Computed values

According to DFT (PBEsol), a neutral O interstitial defect in SrGa2 (No. 191) (24-atom cell) has a density of states within about 0.4 eV of the Fermi level of 0.418 states/eV per atom.

At the DFT (r2SCAN) level, an Al dopant on a Cd site in Li2CdPb (No. 225) (1 in 8) shows a lattice constant a of 6.777 Å, a mean distance from the doped site to its 8 nearest neighbours of 2.929 Å and a change in volume per atom of -0.790 %.

At the HSE06@PBE level, ferroelectric LiNbO3(11-20) (No. 161) (7.8 Å film) shows an electron affinity of 3.4 eV. In the lab, LiNbO3 (R3c) shows an electron affinity of 1.5 eV.

According to Stillinger-Weber (force field), zinc-blende CdTe (No. 216) has a bulk modulus of 43 GPa. Experimentally, it has a bulk modulus of 42.4 GPa.

According to PBE+D3(BJ), ordered GaSe0.75S0.25 (No. 156) has a lattice constant a of 3.738 Å and a lattice constant c of 31.63 Å.

At the PET-OMat-S (machine-learned potential) level, Li2AuSn (No. 216) shows a formation energy of -0.5 eV per atom.

At the PET-MAD-S 1.6 (machine-learned potential) level, NbWSi4(100) (No. 12) (8.0 Å film) shows a surface energy of 2.0 J/m².

According to PET-MAD-S 1.6 (machine-learned potential), a neutral Mg-site vacancy (4-fold site) in Pb2Mg3As2O2 (No. 139) (36-atom cell, from the pure elements) has a formation energy of 4.9 eV.